| Crystal | Symmetry | Case | Functional | Average volume per atom [Å³ per atom] | experimental value |
|---|---|---|---|---|---|
| CaPtH4 | Immm | - | TPSS | 11 | - |
| ordered In0.25Ga0.25Al0.5P0.5Sb0.5 | Pm, monoclinic | - | PET-MAD-S 1.6 (machine-learned potential) | 26 | - |
| lithium orthoniobate | I4/mmm, tetragonal | at 3 GPa | HSE06 | 9 | Li3NbO4 (C2/m) at ambient pressure: volume 9.48 Å³/atom (300 K, diffraction) |
| LaNaTe2 | R-3m, rhombohedral | - | r2SCAN | 35 | - |
| GePtY2 | Amm2, orthorhombic | - | PET-OMat-S (machine-learned potential) | 23 | - |
| AgCaPt4 | F-43m, cubic | - | PET-MAD-S 1.6 (machine-learned potential) | 18 | - |
| AgCd2Sc | Fm-3m, cubic | +0.8% biaxial strain in the (111) plane | HSEsol | 19 | - |
| La2CuAg | R3m | - | r2SCAN+rVV10 | 29 | - |
| AlKO4Zn2 | I-42m, tetragonal | - | HSE06 | 13 | - |
| BrCl3CsMgRb | I4mm, tetragonal | +2% biaxial strain in the (001) plane | HSE06 | 33 | - |
| ordered Hf0.75Ti0.25Ir | Imm2, orthorhombic | -1.5% biaxial strain in the (100) plane | MACE-MPA-0 (machine-learned potential) | 17 | - |
| ordered Mg1.5Zn0.5SiO4 | R-3m, rhombohedral | - | rigid-ion Morse (force field) | 10 | - |
| Rb2TeBr4I2 | I4/m | - | PET-OMat-S (machine-learned potential) | 42 | - |
| AlS3Si | P-31m, trigonal | - | LAK | 19 | - |
| CaRh2TlPb | I4mm | at 5 GPa | r2SCAN | 22 | - |
| AsF6NS2 | C2/m, monoclinic | - | r2SCAN+rVV10 | 15 | - |